Calculated properties

compound, space group, case, method, result, lab value
Fe2SBr2, "Cmc21, no. 36", -, r²SCAN+rVV10, theoretical density 4.18 g cm⁻³; energy relative to competing phases 63 meV/atom; E_coh 3.75 eV atom⁻¹, -
FePd6Pt, Fm-3m, -, DFT-r2SCAN, shear modulus G 66 GPa; Young's modulus (Y) 179 GPa, -
Cu18Zn2O15, I-4, -, r²SCAN+rVV10, mean atomic volume 11.8 A^3/atom, -
Al2NbVTe6, "P-1, no. 2", -, r²SCAN+rVV10, largest local moment 2.14 μ_B; magnetization 0.00 T; Fermi-level spin polarization magnitude 0.00 %; energy by which FM order is favored over the best competing order -60 meV per magnetic atom, -
ZnSeF6, R-3, -, r²SCAN+rVV10, formation energy per atom -2.12 eV atom⁻¹, -
Ta2Se3, "P21/m, no. 11", (10-1)-oriented surface, DFT-r2SCAN, surface formation energy 0.12 J/m², -
breyite (monocalcium silicate), "P-1, no. 2", -, the RPA on two polymorphs, random phase approximation correction to the energy above the starting structure 0.0 meV/atom; RPA relative energy (starting structure as zero) 0.0 meV/atom; additional stabilization from the RPA relative to the starting structure 0.0 meV/atom, -
3R-copper scandium oxide, -, -, r²SCANh, mean atomic volume 12.7 A^3/atom, volume = 12.75 Å³/atom (diffraction)
LiCa2NiN2, P42/mnm, -, DFT-PBEsol, net magnetic moment μ 0.17 μ_B/atom, -
TcAs4, "P-1, no. 2", (001)-oriented surface, DFT-r2SCAN, vacuum work function 5.08 eV, -
Cu2PSe4F, "C2/m, no. 12", -, r²SCAN+rVV10, formation energy per atom -0.53 eV atom⁻¹, -
Mg2HfZrO6, R3, -, DFT-r2SCAN, net magnetic moment μ 0.00 μ_B/atom, -